Computed values

palladium tantalum niobium telluride PdTaNbTe₆, nanosheet
functional: DFT-PBEsol
WF: 4.77 eV

indium gallium aluminum oxide In₂GaAlO₆ (#187)
functional: PBE+D3(BJ)
elastic modulus C13: 121.0 GPa
elastic modulus C33: 273.6 GPa
elastic modulus C44: 93.04 GPa
Voigt-Reuss-Hill Poisson ratio ν_VRH: 0.307
longitudinal wave velocity of the polycrystalline aggregate: 6.747 km s⁻¹
polycrystalline shear wave velocity: 3.560 km s⁻¹

Ti-Ta-Al compound TiTaAl₆ (#123)
functional: PET-MAD-S 1.6 (machine-learned potential)
cell volume per atom: 15.6 Å³ per atom

Mo-Re compound Mo₃Re₇ (#156), at 7.5 GPa
functional: DFT-PBEsol
volume change: -2.067 %

Sr₃TeO₆ (#148)
functional: DFT (r2SCAN)
theoretical Eg: 4.11 eV

Ni₄Co₈As₄P (#87)
functional: DFT-PBE
formation energy: -0.24 eV per atom

lithium oxide LiO (#189)
functional: WC
theoretical Eg: 1.94 eV
experiment: LiO (P63/mmc): optical gap 3.0 eV (powder, 295 K, UV/Vis diffuse reflectance)

TlGa3AlAs5 (R3m)
functional: BLYP+D3(BJ)
cell volume per atom: 24.7 Å³ per atom

palladium nickel germanide Pd₃NiGe₄ (#6)
functional: RPBE
mean density of states in a window of roughly ±0.2 eV centred on EF: 0.320 states/eV per atom

full-Heusler Co₂CrGe, at 8 GPa
functional: DFT-PBEsol
spin polarisation near the Fermi level: 96.62 %

cadmium phosphide CdP (#61), on the lattice of CdAs
functional: DFT-PBE
average nearest-neighbor distance: 2.463 Å
average distance from the P site to its 5 nearest neighbors: 2.704 Å

Sc3InN4 (C2/m), -3% biaxial strain in the (001) plane, other dimensions held
functional: DFT-PBE
average nearest-neighbor distance: 2.201 Å
shortest N–X distance (X in the first shell): 2.178 Å
maximum first-shell bond length around nitrogen: 2.339 Å

cadmium zinc fluoride CdZnF₄ (#65)
functional: AM05
theoretical Eg: 3.23 eV

rubidium calcium cadmium chloride Rb₄Ca₃CdCl₁₂ (#229), +1.5% uniaxial strain along [001], other dimensions held
functional: DFT (LDA)
remark: doubtful
hole effective mass mh* harmonically averaged over directions: 1.507 m0

Ir-Ni-Cd compound Ir₃Ni₃Cd₈ (#12), +2.4% biaxial strain in the (010) plane, other dimensions held
functional: DFT-PBE
mean density of states in a window of roughly ±0.4 eV centred on EF: 0.802 states/eV per atom
mean in-plane stress σ∥ (positive = tensile): 4.649 GPa

beta-GaS (P63/mmc), -2.25% biaxial strain in the (0001) plane
functional: GW (G0W0 from PBE)
theoretical min. direct gap: 3.356 eV
experiment: unstrained GaS (P63/mmc): smallest direct gap 3.05 eV

lithium tantalum niobium oxide Li₂TaNbO₆ (#146)
functional: WC
theoretical Eg: 3.38 eV

SiSn (F-43m)
functional: WC
theoretical min. direct gap: 0.590 eV

P, sheet, -1.6% biaxial strain in its plane
functional: DFT-PBE
valence band maximum below the vacuum level: 4.99 eV

YIn2GaSb4 (Pmm2)
functional: DFT-PBE
ρ: 6.513 g/cm^3
average nearest-neighbor distance: 3.008 Å
lattice parameter a: 4.471 Å
lattice constant b: 5.596 Å
c lattice constant: 8.920 Å
average distance from the Sb site to its 6 nearest neighbors: 3.124 Å

HfSnS₂Se₂, nanosheet
functional: DFT (LDA)
remark: doubtful
WF: 6.16 eV

cobalt nickel silicide Co₄NiSi₁₀ (#139), -2% biaxial strain in the (110) plane
functional: DFT-PBEsol
cell volume per atom: 12.4 Å³ per atom

In2TlAlSb4 (P-4m2)
functional: MACE-MPA-0 (machine-learned potential)
formation energy: -0.06 eV per atom

Sb2Te3, sheet
functional: WC
theoretical Eg: 0.64 eV

indium gallium phosphide In₂GaP₃ (#156), -0.75% uniaxial strain along [0001]
functional: DFT-PBEsol
theoretical Eg: 0.56 eV

TiHfGe₂O₈ (#119), on the lattice of HfSnGe2O8
functional: DFT-PBE
average nearest-neighbor distance: 1.848 Å
average distance from the Ti site to its 8 nearest neighbors: 2.187 Å

Cu₃GeO₄ (#8)
functional: rev-vdW-DF2
formation energy: -0.71 eV per atom

TaZrCSi (#160)
functional: PET-MAD-S 1.6 (machine-learned potential)
cell volume per atom: 14.9 Å³ per atom

AgHF₂ (#166)
functional: DFT (r2SCAN)
conduction-band effective mass: 0.57 m0

Mg₂SeTe (#31)
functional: PBEsol+D3
lowest zone-centre optic mode frequency (negative when imaginary): 42.91 cm^-1

YGaN2 (R-3m)
functional: DFT-PBEsol
lowest zone-centre optic mode frequency (negative when imaginary): 90.37 cm^-1
average ε∞: 9.081
direction-averaged n(0): 3.013

SnS2, sheet, +1.5% biaxial strain in its plane
functional: DFT (LDA)
valence band maximum below the vacuum level: 7.00 eV